Calculated properties

formula & symmetry & method & result & experiment \\
\hline
Ni12CuB5 & Immm & r2SCAN meta-GGA & lightness in the CIE L*a*b* color space 83; CIELAB red-green coordinate a* 0.00; CIELAB b* 4; C* (CIELAB color) 4 & - \\
Ba$_4$Fe$_2$PtO$_{10}$ & Cmce, orthorhombic & r²SCAN+U & EFG tensor eigenvalue V$_{zz}$ for Fe -2.51 ×10²¹ V/m²; quadrupole asymmetry parameter for iron 0.21 & - \\
MnPd5P & P4/mmm & r2SCAN meta-GGA & logarithmic volume derivative of the magnetic moment 0.19; bulk modulus B 170 GPa & - \\
Y$_3$CoC$_4$ & Immm, orthorhombic & r2SCAN meta-GGA & average atomic basin volume of yttrium from Bader analysis 14.0 Å^3; average atomic basin volume of cobalt from Bader analysis 15.0 Å^3; average atomic basin volume of carbon from Bader analysis 13.4 Å^3 & - \\
AgPt$_2$Se$_3$ & P$\bar{3}$m1, trigonal & r2SCAN meta-GGA & G-modulus 22.2 GPa; modulus of elasticity 59.5 GPa; Poisson ratio (ν) 0.34; density ρ 9.75 g/cm^3; bulk modulus B 59.5 GPa; universal elastic anisotropy index 1.6 & - \\
Cs$_3$VO(CO$_3$)(O$_2$)$_2$ & Cm, monoclinic & r2SCAN meta-GGA & energy above the convex hull 48 meV atom⁻¹; atomization energy per atom 4.66 eV atom⁻¹; density ρ 3.97 g/cm^3 & - \\
LaPtO3 & C2/m & r2SCAN meta-GGA & Pugh's ratio B/G 3.73; longitudinal wave velocity 4.89 km s⁻¹; sound velocity v$_T$ (shear mode) 2.17 km s⁻¹; mean sound velocity v$_m$ 2.45 km s⁻¹; θ$_D$ 306 K; minimal lattice thermal conductivity (k$_{min}$) 0.90 W/(m K) & - \\
NiRh5Ir6 & Immm & r2SCAN meta-GGA & Ni-3d N(E$_F$) per eV per Ni atom 1.24; Rh-4d N(E$_F$) per eV per Rh atom 1.09; Ir-5d N(E$_F$) per eV per Ir atom 1.04 & - \\
KNa2AsBr6 & R3 & r²SCAN+rVV10 & EFG tensor eigenvalue V$_{zz}$ for K 0.45 ×10²¹ V/m²; quadrupole asymmetry parameter for potassium 0.00; magnitude of e²qQ/h at the K site 0.654 MHz; position of the highest-frequency peak in the potassium NQR spectrum 0.327 MHz; EFG tensor eigenvalue V$_{zz}$ for As -0.36 ×10²¹ V/m²; quadrupole asymmetry parameter for arsenic 0.00 & - \\
Pb$_5$Zr$_3$Ti$_2$O$_{15}$ & R3m, rhombohedral & r²SCAN shifted to the HSE06 gap & n$_{⊥c}$ (λ = 589 nm) 2.47; refractive index n$_c$ at 589 nm 2.39 & PbZr0.6Ti0.4O3 (alloy, R3m): refractive index = 2.45 (film, at 800 nm, ellipsometry) \\
Ca$_2$Pd$_2$Zn$_3$ & C2/m, monoclinic & r2SCAN meta-GGA & calculated bandgap energy 0.00 eV & - \\
AsIF3 & Pc & r²SCAN+rVV10 & 4s orbital population per As atom (occupied states) 1.5; As 4s-band center vs. E$_F$ (occupied states) -7.77 eV; 4p orbital population per As atom (occupied states) 1.4; As 4p-band center vs. E$_F$ (occupied states) -5.46 eV; 5p orbital population per I atom (occupied states) 4.9; I 5p-band center vs. E$_F$ (occupied states) -2.27 eV & - \\
Ba$_2$PdAu & Fm$\bar{3}$m, cubic & r2SCAN meta-GGA & DOS at E$_F$ with SOC 0.51 per eV per atom & - \\
Ta$_6$NbGa & Pm$\bar{3}$, cubic & r2SCAN meta-GGA & average atomic basin volume of tantalum from Bader analysis 17.9 Å^3; average atomic basin volume of niobium from Bader analysis 16.9 Å^3; average atomic basin volume of gallium from Bader analysis 17.9 Å^3 & - \\
C17H15NO4 & P1 & r²SCAN+rVV10 & band-gap shift per unit pressure -101 meV/GPa; calculated ∂E$_g$/∂(ln V) 1.26 eV; calculated dE_g^dir/d ln V 1.05 eV; bulk modulus B 12.5 GPa & - \\
Na2Sc2NpSe6 & C2/m & r²SCAN+rVV10 & a-axis hole effective mass 3.3 m_0; hole eff. mass (b direction) 5.1 m_0 & - \\